Computed values

Calculations on Zn5S4Se in R3m with MACE-MPA-0 (machine-learned potential) yield a volume of 20.9 Å³ per atom.

Calculations on VAl in Cmmm with WC yield a volume of 13.8 Å³ per atom.

Calculations on Sr4SbAs in Cmcm with r²SCAN+SOC yield a volume of 35.4 Å³ per atom.

With GGA-PBEsol, we obtain for HgCdSTe in R3m a volume of 29.5 Å³ per atom.

Calculations on Ag2HgPbS2Se2 in Fmm2 with PET-OMat-S (machine-learned potential) yield a volume of 28.0 Å³ per atom.

Calculations on Mg3CdS4 in R-3m with r²SCAN yield a volume of 18.3 Å³ per atom.

Calculations on Y3CuZn2 in P-3m1 with HSE12s yield a volume of 22.9 Å³ per atom.

Calculations on InGaAlBSb4 in P222 with PET-MAD-S 1.6 (machine-learned potential) yield a volume of 27.3 Å³ per atom.

With GGA-PBEsol, we obtain for In3GaP3As in Cm (-1.2% biaxial strain in the (001) plane) a volume of 24.3 Å³ per atom.

With r²SCAN, we obtain for K3In2I5 in I4/mmm a volume of 43.7 Å³ per atom.

Calculations on MgPd2Zn in Cmmm with GGA-PBEsol yield a volume of 14.4 Å³ per atom.

With r²SCAN+rVV10, we obtain for NiAu in P4/nmm (at 2 GPa) a volume of 13.7 Å³ per atom.

With HISS, we obtain for SrRhGa in P4/nmm ((001)-plane biaxial strain: -0.75%) a volume of 24.1 Å³ per atom.

Calculations on LuIn2GaN4 in P3m1 with GGA-PBEsol yield a volume of 14.7 Å³ per atom.

Calculations on Cd3Sn3S2Se4 in P-3m1 with HSE yield a volume of 24.1 Å³ per atom.

Calculations on Cu2GaAlOSe3 in P1 with SevenNet-0 (machine-learned potential) yield a volume of 19.3 Å³ per atom.

With MACE-MPA-0 (machine-learned potential), we obtain for NaCaIrH6 in F-43m a volume of 10.5 Å³ per atom.

With HSE, we obtain for silver tetrachloroaluminate in I-4 a volume of 31.7 Å³ per atom.

Calculations on Ba2IrZnO6 in Fm-3m ((001)-plane biaxial strain: +1%) with r²SCAN (remark: not the ground state) yield a volume of 13.4 Å³ per atom.

With r²SCAN, we obtain for BaSr2Zn in P4/mmm a volume of 43.9 Å³ per atom.

With AM05, we obtain for reidite-type hafnium silicate a volume of 9.6 Å³ per atom. In experiments on HfSiO4 (I41/amd), the volume is 10.73 Å³/atom (diffraction).

Calculations on Ge3C in P3m1 with TM yield a volume of 16.8 Å³ per atom.

With GGA-PBEsol, we obtain for YCu in Pm-3m a volume of 20.1 Å³ per atom.

Calculations on Sr2IBr3 in P-4m2 with r²SCAN yield a volume of 36.3 Å³ per atom.